DFT results

cubic Ta₃NbCo₈Ga₄ (Pm-3m), alternating spin-up and spin-down (001) planes; DFT (r2SCAN) (remark: doubtful: it includes the strain energy of another functional's geometry); ΔE vs. the FM-initialized calculation: 223.9 meV per Co atom
rhombohedral Ga₄Al₃P₆As (R3m), +0.5% (10-10) biaxial strain; DFT (r2SCAN) (remark: doubtful); electron effective mass: 0.38 m0
hexagonal Dy₃Zn₃Si₂Ge (P-62m); DFT (r2SCAN); net magnetization: 1.6 μB per atom
InSbF6 (C2/m); hybrid DFT (HSE06); lattice constant a: 10.28 Å; unit cell dimension b: 6.048 Å; lattice parameter c: 5.930 Å; theoretical density: 3.864 g cm⁻³; nearest-neighbor distance averaged over all atoms: 2.101 Å; lattice parameter β (conventional cell): 125.2 deg
orthorhombic Ti₃Cu₂NiGa₂Al (Amm2); DFT-PBEsol; average volume per atom: 14 A^3/atom
monoclinic HfV₂NiSi₄ (Pm); MACE-MPA-0 (machine-learned potential); average volume per atom: 14 A^3/atom
cubic Pt₇Pb (Fm-3m), +2% biaxial strain in (110), no Poisson relaxation; GFN1-xTB (tight binding); ΔE vs. the undeformed cell: 16.49 meV per atom; avg. in-plane stress (+ = tension): 6.497 GPa
orthorhombic CAuClSe (Cmcm); HSE06+D3; average volume per atom: 30 A^3/atom
monoclinic Bi₂InS₄I (C2/m); hybrid DFT (HSE06) (remark: doubtful: it includes the strain energy of another functional's geometry); E_form: -0.5 eV/atom
ZrTaNb (P3m1), -3.6% biaxial strain in the (0001) plane; TPSS; average volume per atom: 19 A^3/atom
monoclinic NaSnF₂I (P2₁/m); DFT-PBEsol; average volume per atom: 23 A^3/atom
rhombohedral Tl₃SbF₆ (R3); hybrid DFT (HSE06); E_form: -2.0 eV/atom
cubic potassium niobate (KNbO₃) (Pm-3m), at p = 4 GPa; MVS; electron effective mass: 0.41 m0
monoclinic TiMnO₄ (P2₁/c), +2% (001) biaxial strain; DFT-PBEsol; net magnetization: 0.0 μB per atom
Ti3AuIn2 (P4/mmm); SOGGA; electronic DOS in a window of about ±0.2 eV centered on the Fermi energy: 0.926 states/eV per atom; arithmetic mean of the Voigt and Reuss shear moduli: 63.32 GPa; VRH-averaged elastic modulus E: 162.4 GPa; c11: 190.0 GPa; c12: 80.03 GPa; c13: 100.9 GPa
hexagonal AlV₃C₂N₂ (P-6m2); PET-OMat-S (machine-learned potential); average volume per atom: 9 A^3/atom
monoclinic Pt₃S₃TeSe₂ (Cm), -0.8% (001) biaxial strain; DFT-PBEsol; maximum first-shell bond length around sulfur: 2.438 Å; strain perpendicular to the (001) plane: 0.098 %
Fe3GaTl2 (P4/mmm); DFT-PBEsol; frequency of the lowest Γ-point optical mode (negative values denote imaginary frequencies): 57.54 1/cm
rhombohedral MgAl₂SiO₆ (R-3); DFT-PBEsol; c13: 73.24 GPa; c33: 427.5 GPa; c44: 106.6 GPa; ν (Hill average): 0.221; speed of sound (longitudinal, polycrystalline): 10.08 km/s; polycrystalline transverse sound velocity: 6.034 km/s
monoclinic ruthenium(IV) oxide (RuO₂) (C2/m); HISS; average volume per atom: 11 A^3/atom; vs experiment: RuO2 (P42/mnm): volume = 10.45 Å³/atom (diffraction)
cubic HfZrIrCo (F-43m); MACE-MPA-0 (machine-learned potential) (remark: not the ground state); E_form: -0.6 eV/atom
rhombohedral InGaSb₂ (R-3m); DFT-PBEsol; E_form: 0.0 eV/atom
tetragonal Mn₂IrRh₂PtAl₂ (P-4m2), P-4m2 ordered phase, 67% dissimilar pairs; DFT (r2SCAN); electronic DOS in a window of about ±0.4 eV centered on the Fermi energy: 0.231 states/eV per atom; spin polarisation near the Fermi level: 54.35 %; max. atomic spin moment ms: 3.914 μ_B; total energy minus that of the P-4m2 configuration in which 100% of pairs are unlike: 9.309 meV per atom
trigonal Ta₂CuCS₂ (P3m1); SevenNet-0 (machine-learned potential); c44: 32.62 GPa; ν (Hill average): 0.376; speed of sound (longitudinal, polycrystalline): 4.638 km/s; polycrystalline transverse sound velocity: 2.069 km/s; Debye temperature derived from elastic moduli: 283.7 K